At the DFT (r2SCAN) level, LaNi2In (space group P63/mmc) shows a mass density of 7.688 g cm⁻³, an average distance from each atom to its closest neighbor of 2.649 angstrom, a unit-cell parameter a of 4.450 angstrom, a lattice parameter c of 9.350 angstrom and a minimum distance from Ni to any other atom of 2.606 angstrom.
At the PET-OMAD-S (machine-learned potential) level, Sc₅Ag₄Zn (space group No. 123) (-1.5% uniaxial strain along [110]) shows a V/N of 18.9 Å³ per atom.
According to DFT (PBEsol), K₂BaIrO₅ (space group No. 71) (at 2 GPa) has a V/N of 15.2 Å³ per atom.
At the DFT (r2SCAN) level, Sr2AuAsO6 (space group C2/m) (+1.5% biaxial strain in the (010) plane, other dimensions held) shows an orientationally averaged effective hole mass (harmonic average) of 3.128 m₀ and an average in-plane stress (tensile positive) of 4.126 GPa.
According to DFT (PBEsol), Co₃Pd₅ (space group No. 123) (+3% biaxial strain in the (001) plane, other dimensions held) has a net magnetic moment μ of 0.95 μB/atom.
At the DFT (r2SCAN) level, H₈P₂ClF (space group No. 216) shows an electron effective mass of 0.77 m₀.
At the LAK level, cubic lanthanum iron oxide (space group No. 221) shows a V/N of 12.4 Å³ per atom. In experiments on LaFeO3 (Pnma), the volume is 12.10 Å³/atom (50 K, diffraction).
According to PET-OMAD-S (machine-learned potential), Ta₂Co (space group No. 140) (+0.8% uniaxial strain along [001]) has a ΔE vs. the undeformed cell of 0.642 meV/atom and a uniaxial stress (+ tensile, − compressive) of 1.692 GPa.
According to DFT (PBEsol), ZrTaNb (space group P3m1) has an electronic DOS in a window of about ±0.2 eV centered on the Fermi energy of 1.400 states/eV per atom, a mean Fermi velocity ⟨vF⟩ of 2.880 10⁵ m/s, a Hill shear modulus of 37.11 GPa, a Young's modulus (Voigt–Reuss–Hill average) of 102.9 GPa, an elastic stiffness coefficient c11 of 198.5 GPa and an elastic stiffness coefficient c12 of 147.8 GPa.
At the SevenNet-l3i5 (machine-learned potential) level, CrZn12 (space group Im-3) (remark: not the ground state; without LO-TO splitting) shows a maximum zone-center phonon frequency (no LO-TO splitting) of 219 cm-1.
At the DFT (PBEsol) level, BeCdSi₂As₄ (space group No. 82) shows a softest optical mode frequency at q = 0 (negative if unstable) of 70.61 cm-1.
At the r2SCAN+D3(BJ) level, TiMo₃Se₅Te₃ (space group No. 8) shows a V/N of 22.7 Å³ per atom.
At the vdW-DF level, Ag₃Ga₂BiSe₆ (space group No. 12) (on the lattice of Ag3InGa2Se6) shows an electronic DOS in a window of about ±0.4 eV centered on the Fermi energy of 0.124 states/eV per atom.
According to PET-OMat-S (machine-learned potential), Mn₃FeCo₄ (space group No. 47) has a Hill shear modulus of 94.05 GPa, a Young's modulus (Voigt–Reuss–Hill average) of 235.0 GPa, a Hill-averaged Poisson ratio of 0.249, a polycrystalline P-wave velocity of 5.888 km/s, a transverse elastic wave velocity in the polycrystal of 3.403 km/s and a ΘD (elastic) of 495.9 K.
At the hybrid DFT (HSE06) level, Y2NbVO8 (space group I-4m2) (+1% biaxial strain in the (110) plane) shows a calculated band gap of 5.00 eV.
According to DFT (r2SCAN), YScGaN₃ (space group No. 44) (at 5 GPa) has an electron effective mass of 0.38 m₀.
According to HSE06+D3, W3S2Se4 (space group P3m1) (+1.5% uniaxial strain along [11-20], other dimensions held) has an electron effective mass of 0.36 m₀.
According to DFT (r2SCAN), CoPt₂Pd₅ (space group No. 139) (spins alternating (110) planes) (remark: doubtful: the cells may be in different spin or electronic states, so their differences needn't come from the stated change) has a V/N of 14.6 Å³ per atom.
According to hybrid DFT (HSE06), GeSiC (space group No. 46) (at 1.5 GPa) has an electronic DOS in a window of about ±0.2 eV centered on the Fermi energy of 0.296 states/eV per atom.
According to hybrid DFT (HSE06), RbCrTe₂O₈ (space group No. 147) has a mass density of 4.077 g cm⁻³, an average distance from each atom to its closest neighbor of 1.933 angstrom, a unit-cell parameter a of 5.187 angstrom, a lattice parameter c of 9.101 angstrom and an average of the 4 shortest interatomic distances from the Te site of 1.811 angstrom.
At the DFT (PBEsol) level, FeCr₂S₄ (iron thiochromite) (space group No. 227) (+1% uniaxial strain along [001]) shows a net magnetic moment μ of 0.29 μB/atom. Experiment gives unstrained FeCr2S4 (spinel, Fd-3m) a saturation moment per atom of 0.214 μB.
According to SCAN, LuAgS₂ (space group No. 109) (at 6 GPa) (remark: doubtful: the result may have an error that comes from the set-up or the analysis) has an electron effective mass of 0.38 m₀.
At the sX-LDA level, Mg₃BN₃ (magnesium boronitride) (space group No. 123) shows a calculated minimum direct band gap of 0.919 eV.
At the HSE12s level, C₃H₉ClSi (space group No. 11) (+2% biaxial strain in the (100) plane) shows a calculated band gap of 7.27 eV.
At the DFT (r2SCAN) level, Zr2V2B3 (space group C2/m) (+2% biaxial strain in the (010) plane) shows a unit-cell parameter a of 11.09 angstrom, a cell length b of 3.328 angstrom, a lattice parameter c of 5.551 angstrom, a mass density of 5.335 g cm⁻³, an average distance from each atom to its closest neighbor of 2.198 angstrom and a shortest center-to-vertex distance in the V coordination polyhedron of 2.112 angstrom.
At the PET-OMat-S (machine-learned potential) level, InAl₂NAs₂ (space group No. 156) shows a V/N of 20.5 Å³ per atom.
According to MACE-MPA-0 (machine-learned potential), MnCo₂InN (space group No. 123) (+0.8% uniaxial strain along [001]) has a ΔE vs. the undeformed cell of 0.568 meV/atom and a uniaxial stress (+ tensile, − compressive) of 1.984 GPa.
At the optB88-vdW level, C₆H₆IP (space group No. 11) (-2.4% uniaxial strain along [010]) shows an orientationally averaged effective hole mass (harmonic average) of 2.816 m₀.
According to DFT (r2SCAN), MgCu₂Ga (space group No. 119) has an enthalpy of formation of -0.08 eV per atom.
According to hybrid DFT (HSE06), MgMn₃Hg₂Te₆ (space group No. 5) (on the lattice of MgCd3Hg2Te6) has a calculated band gap of 1.22 eV.
According to hybrid DFT (HSE06), KCu₄Bi₃ (space group No. 123) (remark: doubtful: it includes the strain energy of another functional's geometry) has an enthalpy of formation of -0.01 eV per atom.
At the DFT (r2SCAN) level, MgNi₅Sn (space group No. 123) (on the lattice of MgPd5Sn) shows a K0 of 33 GPa.